Computed values

Gd2Pt8P in Amm2, (010) surface by RPBE → E_ads of CH3 (RPBE) 0.06 eV, energy of carbon adsorption with the revised Perdew–Burke–Ernzerhof (RPBE) functional 2.52 eV, relative adsorption energy Ead(C) − Ead(CH3) at the RPBE level 2.46 eV
Hf2Se in P-3m1 by r2SCAN+rVV10 → mass density 11.67 g/cm^3, E_hull (compound itself excluded from the hull) 24 meV/atom, cohesive energy 6.29 eV atom⁻¹, electronic DOS g(EF) 0.31 per eV per atom
Tl2HgSnS4 in I-42m by r2SCAN+rVV10 → cell volume per atom 25.5 Å³ per atom
Ir/Re/Ru(0001), 80 °C, 100 Pa by our DFT code (PBE) (remark: counted from water less hydrogen) → energy of oxygen in the adsorbed state 1.42 eV
Ba2Zn in I4/mmm, (001) surface by DFT-r2SCAN → N adsorption energy with the functional used in this calculation -0.47 eV
YWO4Cl in C2/m by DFT-HSE06 → theoretical lowest direct bandgap 4.90 eV
ZrTe3 in P21/m by r2SCAN+rVV10 → cell volume per atom 29.7 Å³ per atom [lab value: volume = 28.95 Å³/atom (293 K, diffraction)]
UIrGa in P-62m by DFT-r2SCAN → E_f -0.75 eV atom⁻¹
NpGe3 in P4/mmm by DFT-r2SCAN → E_hull (compound itself excluded from the hull) 22 meV/atom, electronic DOS g(EF) 0.61 per eV per atom
cubic antiperovskite Ba3BiN, (110) surface by r2SCAN+rVV10 → valence band maximum below the vacuum level 1.63 eV
Ag2CdI4 in I-4 by r2SCAN+rVV10 → cell volume per atom 36.4 Å³ per atom
Pt2CuZn in P4/mmm by DFT-r2SCAN → net magnetic moment μ 0.00 μB per atom
Si: silicon with 1 B, 1 P and 1 H added, and 1 Si removed, in charge state +1, structure 64f00c by our DFT code (PBEsol) → ΔE vs. initial structure -1.06 eV
BaSrPtSb in F-43m by r2SCAN+rVV10 (remark: the magnetic order is undecided) → maximum atomic magnetic moment μ_max 0.09 μ_B, spontaneous magnetization 0.02 T, magnitude of the spin polarisation P at the Fermi energy 26 %, ferromagnetic stabilization energy relative to the lowest competing magnetic order 1 meV per magnetic atom
TlAg2AuTe2 in C2/m, (10-1) surface by r2SCAN+rVV10 → E_surf 0.49 J/m^2
Tc2Al2GeSi in P4mm by DFT-r2SCAN → theoretical band-gap energy 0.47 eV
Cu2HfI6 in P-3 by rev-vdW-DF2 → net magnetic moment μ 0.00 μB per atom
U3Fe4Ge4 in Immm, (121) surface by RPBE → energy of hydrogen adsorption with the revised Perdew–Burke–Ernzerhof (RPBE) functional -0.34 eV, E_ads of CO (RPBE) -1.50 eV, relative adsorption energy Ead(H) − Ead(CO) at the RPBE level 1.15 eV
Li4MoO5 in C2/c by DFT-PBEsol → mass density 3.35 g/cm^3
ScOF in Fdd2 by DFT-r2SCAN → mass density 3.89 g/cm^3, cohesive energy 6.64 eV atom⁻¹
CsCl-type LaZn, (111) surface by DFT-PBE → WF 2.92 eV
F–Si–CH2–Si(O)(O)–F dimers at +1% strain by Quantum ESPRESSO (PBE, equivalent core) → oxygen 1s binding-energy shift ΔEB -0.36 eV, Si 2p core-level shift of the right atom 3.75 eV
Ac2Ru2Al in Cmce, (131) surface by DFT-r2SCAN → E_surf 0.95 J/m^2
BiScO4 in P2/c by r2SCAN+rVV10 → mass density 7.04 g/cm^3, cohesive energy 5.23 eV atom⁻¹